DFT results

formula	space group	system	theory	remark	result	measured
La2ScInO6	P21/c	at 3 GPa	PET-OMAD-S (machine-learned potential)	-	volume per atom 13.5 Å^3/atom	-
cubic BaFeO<sub>3</sub>	Pm-3m, #221	-2.4% [111] uniaxial strain	GGA-PBEsol	-	magnetic moment per atom 0.70 μB/atom	unstrained BaFeO3 (cubic perovskite, Pm-3m): saturation moment per atom 0.7 μB (powder, in a saturating field, magnetisation)
Sn<sub>3</sub>Ge<sub>2</sub>SiN<sub>8</sub>	R3m, #160	+1% [1-100] uniaxial strain	r²SCAN	-	hole effective mass (harmonic mean over directions) 0.663 m_0; E<sub>strain</sub> 1.213 meV atom⁻¹; stress along the uniaxial loading direction (positive for tension) 3.728 GPa	-
Ag<sub>3</sub>P<sub>11</sub>	Cm, #8	biaxially strained by -4.5% in the (001) plane	SCAN	-	hole effective mass (harmonic mean over directions) 0.355 m_0	-
Hf2FePtSb2	I-42d	-2.4% biaxial strain in the (001) plane	HSE	doubtful: the k-points may have missed a band edge, or a crossing of bands	average electron effective mass 1.21 m_0	-
Ag2PdAuSn2	P4/nmm	-	rMS-RPBEl	-	calculated VBM–CBM gap 0.00 eV	-
Cs4Ca4AsPSb2	Aem2	at 3 GPa	PBE0	-	calculated minimum direct band gap 3.141 eV	-
Ni3AgInBi	P-6m2	-	r²SCAN	-	volume per atom 16.2 Å^3/atom	-
CeNiCd	P-62m, #189	-	HSE12s	-	calculated VBM–CBM gap 0.00 eV	-
Fe<sub>6</sub>IrAl	R-3m, #166	-	PBEsol+SOC	-	magnetic moment per atom 1.88 μB/atom	-
Mn<sub>2</sub>CuC	R-3m, #166	-	AM05	-	magnetic moment per atom 1.19 μB/atom	-
half-Heusler TiCoAs	F-43m	-	DFT-LDA	-	Hill-averaged shear modulus G<sub>H</sub> 102.0 GPa; E<sub>VRH</sub> 260.4 GPa; elastic constant C<sub>11</sub> 324.2 GPa; elastic constant C<sub>12</sub> 129.2 GPa; elastic constant C<sub>44</sub> 105.1 GPa	-
NaAgRuCl6	P312	-	MACE-MPA-0 (machine-learned potential)	-	Hill-averaged shear modulus G<sub>H</sub> 4.33 GPa; E<sub>VRH</sub> 11.77 GPa; elastic constant C<sub>11</sub> 26.53 GPa; elastic constant C<sub>12</sub> 17.59 GPa; elastic constant C<sub>13</sub> 6.96 GPa; elastic constant C<sub>33</sub> 16.39 GPa	-
B<sub>4</sub>N<sub>3</sub>Sb	Amm2, #38	-	GGA-PBEsol	-	volume per atom 10.7 Å^3/atom	-
La<sub>2</sub>CdPtO<sub>6</sub>	R-3, #148	under uniaxial strain of +2.4% in the [1-100] direction, other dimensions fixed	HSE	-	calculated VBM–CBM gap 3.34 eV	-
C<sub>2</sub>ClNO	P-1, #2	P = 1 GPa	HSE06+D3	doubtful	hole effective mass (harmonic mean over directions) 4.564 m_0	-
NiTiO<sub>3</sub>	R-3, #148	R-3 ordering, 62% unlike pairs	GGA-PBEsol	not the ground state	enthalpy of formation -2.12 eV per atom	NiTiO3 (trigonal): formation enthalpy -1202.1 kJ/mol (298 K)
AgCu<sub>5</sub>	R32, #155	-	HSE	-	enthalpy of formation 0.06 eV per atom	-
Cd4ZnHgSe5Te	Cm	+3% uniaxial strain along [001]	GGA-PBEsol	-	E<sub>strain</sub> 3.021 meV atom⁻¹; stress along the uniaxial loading direction (positive for tension) 1.223 GPa	-
TaCrFe4	P-3m1, #164	in the unit cell of TaMoFe4	GGA-PBEsol	doubtful	magnetic moment per atom 0.55 μB/atom	-
CO<sub>2</sub>	Pa-3, #205	P = 0.5 GPa	HSEsol	-	calculated VBM–CBM gap 8.55 eV	-
Ta<sub>15</sub>Ru	Pm-3m, #221	P = 2.5 GPa	PET-OMAD-S (machine-learned potential)	-	volume per atom 17.1 Å^3/atom	-
RuCo<sub>2</sub>GeSi<sub>2</sub>	Amm2, #38	+2% [001] uniaxial strain	GGA-PBEsol	-	volume per atom 11.7 Å^3/atom	-
Zr<sub>5</sub>SSe<sub>9</sub>	P3m1, #156	-	r²SCAN+D3(BJ)	-	enthalpy of formation -1.61 eV per atom	-
Cs2NaVI6	P-3m1	-	WC	-	calculated VBM–CBM gap 0.00 eV	-
Mg4Sn3S7	Imm2	-	PET-OMAD-S (machine-learned potential)	without LO-TO splitting	ω<sub>max</sub>(Γ) 313 cm^-1	-
PbTe	P6<sub>3</sub>/mmc, #194	-	HSE12s	-	calculated VBM–CBM gap 0.37 eV	PbTe (phase not stated): band gap 0.3 eV (thermal gap from high-temperature conductivity, approximate, intrinsic conductivity slope)
NiHgF6	R-3	-	r²SCAN	-	B<sub>0</sub> 42 GPa	-
Cd<sub>2</sub>HfTiO<sub>6</sub>	R3, #146	-3% [0001] uniaxial strain	HSE06+BSE	-	E<sub>b</sub> (lowest direct exciton) 0.471 eV; lowest bright exciton energy 4.424 eV; BSE refractive index at 589 nm 2.303	-
Co<sub>2</sub>Pd<sub>3</sub>Fe	Pmm2, #25	-1.5% [001] uniaxial strain	AM05	-	volume per atom 12.7 Å^3/atom	-
Cu<sub>2</sub>CdSnS<sub>3</sub>Se	Cm, #8	Cm ordering, 67% unlike pairs	B3LYP	-	calculated VBM–CBM gap 1.26 eV	-
ReAu<sub>3</sub>Cu	C2/c, #15	biaxially strained by -2% in the (100) plane	MACE-MPA-0 (machine-learned potential)	-	volume per atom 16.0 Å^3/atom	-